Simulation summary

HSE06 gives hexagonal Ge2Sb2Te5 [P-3m1] a calculated bandgap of 0.2 eV. In experiments on Ge2Sb2Te5 (P-3m1), the optical gap is 0.5 eV (hexagonal).
HSE06 predicts that CsLaHf2O6 [Pmc21] has a calculated bandgap of 5.1 eV.
HSE06 gives Lu2Zr3O9 [P1] a calculated bandgap of 5.7 eV.
HSE06 predicts that As2PoTe2 [Pnma] has a calculated bandgap of 0.3 eV.
r2SCAN+rVV10 predicts that BaCaMgAs2 [Cmc21] has a calculated bandgap of 1.0 eV.
r2SCAN0 gives LuYCl6 [Amm2] a calculated bandgap of 6.0 eV.
r2SCAN+rVV10 gives BaGdCuSe3 [Cmcm] a calculated bandgap of 1.2 eV. In the lab, it shows an optical gap of 1.96 eV (at an unstated temperature, by diffuse reflectance).
r2SCAN gives cryolite-type Na3YF6 a calculated bandgap of 7.5 eV.
HSE06 predicts that AuBF4 [Cmcm] has a calculated bandgap of 2.4 eV.
HSE06 predicts that NiTiAs2O6 [R3] has a calculated bandgap of 3.5 eV.
r2SCAN+rVV10 predicts that Cs3AgCl4 [C2] has a calculated bandgap of 2.6 eV.
r2SCAN predicts that SrCdOsO5 [C2/c] has a calculated bandgap of 0.1 eV.
GW (G0W0 from r2SCAN) predicts that SiO2N [I41/amd] has a calculated bandgap of 11.0 eV.
r2SCAN predicts that TaNiAl [Cmcm] has a calculated bandgap of 0.0 eV.
PBE predicts that TaNb2SiB [Pmc21] has a calculated bandgap of 0.0 eV.
HSE06 gives RbAuTe [Pmma] a calculated bandgap of 1.6 eV.